hcp Sc (P63/mmc); r²SCAN0; elastic stiffness coefficient c33 151 GPa; elastic stiffness coefficient c44 42.7 GPa; elastic stiffness coefficient c66 40.7 GPa [expt.: C33 = 106.2 GPa (single crystal, 300 K), C44 = 27.7 GPa (hcp, single crystal, 298 K), C66 = 29.8 GPa (hcp, 300 K)]
Mn7SiO12 (I41/acd); RPBE; spin magnetic moment of Mn 3.98 Bohr magnetons
K4Ge(P2S6)2 (C2/c); BLYP (remark: it relaxed far from the starting structure); calculated minimum direct band gap 2.15 eV
zircon-type ScPO4 (I41/amd); PBEsol, harmonic, on the crystal relaxed again in that (remark: without LO-TO splitting); maximum zone-center phonon frequency (no LO-TO splitting) 1060 cm^-1
Fe3Si (Fm-3m); DFT-PBEsol; compression modulus 218 GPa
K2Te (Fm-3m); DFT-HSE06; calculated minimum direct band gap 2.95 eV
FeV2O4 (Fd-3m); r²SCAN+D3 (remark: D3 may have made this false); spin magnetic moment of Fe 3.50 Bohr magnetons; spin magnetic moment of V 1.62 Bohr magnetons [expt.: ordered moment = 0.85 μB (spinel, for V)]
spinel Cr2HgS4; DFT-PBEsol (remark: the same as without the splitting, since it is a metal in PBEsol); highest vibrational frequency at Γ including longitudinal-transverse optical splitting 377 cm^-1
AlTi3C2 MAX phase; DFT (LDA); formation enthalpy -0.85 eV per atom
forsterite (Mg2SiO4) (Pnma), on the r2SCAN structure; CAM-B3LYP; calculated band gap E_g 10.03 eV [expt.: band gap = 8.7 eV (forsterite, 300 K, normal-incidence specular reflectance)]
B4C (Cm); rev-vdW-DF2; lattice parameter a 8.764 Å; unit-cell edge length b 5.599 Å; c-axis lattice parameter 5.047 Å; unit-cell angle β 118.78 °
rock salt LiCl, on the r2SCAN structure; DD-RSH-CAM; calculated minimum direct band gap 9.72 eV [expt.: band gap = 9.4 eV]
ZrO2 (P42/nmc); DFT-r2SCAN; cohesive energy E_coh 7.51 eV per atom [expt.: ZrO2 (monoclinic, P21/c): cohesive energy = 7.562 eV per atom (0 K)]
MoOCl2 (C2/m); BLYP (remark: it relaxed far from the starting structure); formation enthalpy -1.43 eV per atom [expt.: formation enthalpy = -126 kcal/mol (298 K)]
orthorhombic HfSrO3 (Pnma); DFT-PBEsol; lattice parameter a 5.782 Å; unit-cell edge length b 8.132 Å; c-axis lattice parameter 5.741 Å [expt.: a = 4.069 Å (perovskite, pseudocubic cell, on the paper's own axes)]
CsCu2I3 (Cmcm); r²SCAN+rVV10, corrected for spin-orbit coupling; formation enthalpy -0.71 eV per atom